formula & space group & functional & result \\
\hline
UAgF₆ & P4₂/mcm & r²SCAN+rVV10 & volume 15 A^3/atom \\
Y2ZnS4 & Pnma & PBEsol ΔSCF, scaled to measurement & estimated energy of the first Ce³⁺ 4f–5d absorption band 2.73 eV \\
PbAuLa & P6₃/mmc & DFT (r2SCAN) & D_calc 10.82 g/cc; E_hull (compound itself excluded from the hull) 101 meV/atom; cohesive energy (E_coh) 4.17 eV/atom; electronic DOS g(E_F) 0.18 per eV per atom \\
Al₄Ag₅(1̄21) surface & P1̄ & DFT (r2SCAN) & workfunction 4.5 eV \\
Sn₄In₇Cd₄CrAs₁₆(101) surface & I4̄ & DFT (r2SCAN) & specific surface energy 0.6 J/m2 \\
Cu₁₆Ca₁₅SrO₃₂ & I4/mmm & r²SCAN+U & formation energy per atom -2.0 eV/atom \\
Ni₂SrP₄ & Fddd & DFT (r2SCAN) & incompressibility 110 GPa \\
V₄O₉ & Pnma & r²SCAN+U & incompressibility 117 GPa \\